Computed values

DFT-r2SCAN gives NaCdPS4 (No. 82) a formation energy from the elements of -0.74 eV per atom.
LAK gives Ga2O3 (No. 160) a formation energy from the elements of -2.12 eV per atom. In experiments on Ga2O3 (C2/m), the formation enthalpy is -1079 kJ/mol, or -2.237 eV/atom.
DFT-r2SCAN gives rock-salt GaP a formation energy from the elements of -0.03 eV per atom. When GaP (cubic, F-43m) is measured, the formation enthalpy is -102 kJ/mol, or -0.529 eV/atom.
BEEF-vdW gives Ga4AlP4As (No. 44) a formation energy from the elements of -0.45 eV per atom.
AM05 predicts that ZrSiC2 (Cm) (remark: doubtful: it includes the strain energy of another functional's geometry) has a formation energy from the elements of -0.04 eV per atom.
DFT-PBEsol gives HgP2 (No. 12) a formation energy from the elements of 0.32 eV per atom.
DFT-HSE06 predicts that TiRhCuGa (F-43m) has a formation energy from the elements of -0.64 eV per atom.
DFT-r2SCAN gives Cd3SnSe4 (No. 121) a formation energy from the elements of -0.58 eV per atom.
mBEEF predicts that AlB2-type MgB2 (P6/mmm) has a formation energy from the elements of -0.16 eV per atom. When it is measured, the formation enthalpy is -51.5 kJ/mol (calorimetry).
DFT-r2SCAN predicts that Mg3Hg2ZnS6 (P3m1) has a formation energy from the elements of -1.05 eV per atom.
WC gives HfNbTi2N2 (No. 6) (remark: doubtful: it includes the strain energy of another functional's geometry) a formation energy from the elements of -1.29 eV per atom.
r2SCAN+D4 gives antiperovskite La3InO (No. 221) a formation energy from the elements of -1.62 eV per atom.
PET-MAD-S 1.6 (machine-learned potential) gives MgCdHg2Te4 (No. 6) a formation energy from the elements of -0.52 eV per atom.
r2SCAN+SOC gives Hg3BiClI2 (No. 6) a formation energy from the elements of -0.38 eV per atom.
DFT-r2SCAN gives Ta2Te3Se (P-3m1) (remark: doubtful: it includes the strain energy of another functional's geometry) a formation energy from the elements of -0.51 eV per atom.
r2SCAN+D4 gives In5P4Sb (I-4) a formation energy from the elements of -0.32 eV per atom.
rev-vdW-DF2 predicts that HgB2C8N8 (No. 164) has a formation energy from the elements of 0.33 eV per atom.
DFT (LDA) predicts that CsSrCO3F (No. 187) (remark: doubtful: it includes the strain energy of another functional's geometry) has a formation energy from the elements of -2.68 eV per atom.
DFT-PBEsol predicts that Ru2CuAl3 (Cmmm) has a formation energy from the elements of -0.60 eV per atom.
DFT-HSE06 predicts that LaAgGa2 (No. 166) has a formation energy from the elements of -0.52 eV per atom.
BLYP gives Ca3ZnAg2 (P4/mmm) a formation energy from the elements of -0.42 eV per atom.
SevenNet-0 (machine-learned potential) predicts that In2AlN3 (No. 6) has a formation energy from the elements of -0.38 eV per atom.
DFT-PBEsol gives MgLaPd2 (No. 123) a formation energy from the elements of -0.66 eV per atom.
DFT-HSE06 gives AuVS2 (No. 166) a formation energy from the elements of -0.68 eV per atom.